First-principles data

Au3In4Sb2 (Immm), (010) surface, 9.4 Å film
functional: mBEEF
density of states within about 0.2 eV of the Fermi level: 0.347 states/eV per atom

SiC2N4 (Pn-3m, cubic), Rh on the Si site (Rh_Si), 1 in 8
functional: PET-OMat-S (machine-learned potential)
substitution energy: 7.18 eV

LT-HfMo2O8
functional: SevenNet-0+D3(BJ) (machine-learned potential)
shear modulus (Hill average): 22.14 GPa
Young's modulus (Hill average): 58.49 GPa
highest zone-centre vibration of the computed cell: 975.7 cm⁻¹
Poisson's ratio (Hill average): 0.321
longitudinal speed of sound in a polycrystal: 4.513 km/s
transverse speed of sound in a polycrystal: 2.317 km/s

LaCrCl2F4 (I4/mmm)
functional: DFT-r2SCAN
net magnetic moment: 0.38 μB per atom

RhSb (Pnma)
functional: PET-OMAD-S (machine-learned potential)
volume: 18.2 Å³ per atom
measured: volume 18.26 Å³/atom (diffraction)

PtNi2Ag3O6 (C2/m, monoclinic)
functional: DFT-PBEsol
volume: 11.9 Å³ per atom

SnGeTe3, In on the Ge site (In_Ge) in a sheet, 1 in 6
functional: DFT-HSE06
substitution energy: -0.01 eV

YScGe2O7 (C2, monoclinic)
functional: DFT-HSE06
theoretical widest gap near the Fermi level: 6.020 eV
theoretical gap between filled and empty levels: 6.020 eV

DyPdBi (F-43m)
functional: DFT-r2SCAN
density of states within about 0.4 eV of the Fermi level: 1.478 states/eV per atom
spin polarisation near the Fermi level: -89.07 %
largest spin moment on one atom: 4.816 μB

FrNaH2 (P4/nmm, tetragonal)
functional: DFT-HSE06
theoretical smallest direct gap: 3.683 eV
hole mass (harmonic mean over directions): 1.357 m_e

CaRh2Al2 (P4/mbm, tetragonal)
functional: WC
density of states within about 0.2 eV of the Fermi level: 0.308 states/eV per atom

TaCrB4 (P6/mmm, hexagonal), (11-20) slab, 9.2 Å film
functional: DFT-r2SCAN
remark: doubtful: it includes the strain energy of another functional's geometry
surface energy: 3.03 J/m²

SnSb3 (R-3m, rhombohedral)
functional: DFT-r2SCAN
volume: 31.0 Å³ per atom

Rh2Ga2Ge (P-3m1), neutral Rh-on-Ge antisite, 30-atom cell, from the pure elements
functional: DFT-HSE06
remark: doubtful: it includes the strain energy of another functional's geometry
formation energy: 1.41 eV

Pt7Sn3 (C2/m)
functional: DFT-PBEsol
remark: without LO-TO splitting
highest zone-center phonon frequency: 181 cm⁻¹

ordered Mg0.25Hg0.75Te (R3m, rhombohedral), (11-20) slab, 6.9 Å film
functional: HSEsol
remark: doubtful: it includes the strain energy of another functional's geometry
surface energy: 0.25 J/m²

Ta2MoGe2Si4 (C2, monoclinic)
functional: DFT-HSE06
density of states within about 0.4 eV of the Fermi level: 0.234 states/eV per atom

Y3PdIn2Al3 (P-62m)
functional: PET-OMat-S (machine-learned potential)
volume: 22.2 Å³ per atom

Hf2CrN3 (Immm), (001) surface, 13.8 Å film
functional: DFT-r2SCAN
mean distance to the nearest neighbour: 2.151 Å
distance between the film's outermost nuclei: 12.43 Å
shortest distance between two atoms: 2.031 Å

Co5Pd3 (I4/mmm, tetragonal), neutral Pd vacancy (V_Pd) (next to 10 Co and 2 Pd), 32-atom cell, Pd-rich
functional: PET-OMat-S (machine-learned potential)
formation energy: 1.84 eV

Au5Ag2 (C2/c, monoclinic), (001) slab, 7.5 Å film
functional: rev-vdW-DF2
density of states within about 0.2 eV of the Fermi level: 0.312 states/eV per atom

KHBr2 (P63/mmc, hexagonal), neutral Br vacancy (V_Br), 32-atom cell
functional: r²SCAN+D3(BJ)
net spin moment of the cell: 1 μB
largest spin moment on one atom: 0.639 μB

Ga5SnP2As2Sb2 (Cm, monoclinic), middle pair
functional: OFR2
remark: doubtful: it includes the strain energy of another functional's geometry
interaction energy of the pair (negative for attraction): -0.073 eV

α-Sr2CrO4 (I4/mmm), (001) surface, 12.6 Å film
functional: DFT-PBEsol
net magnetic moment: 0.28 μB per atom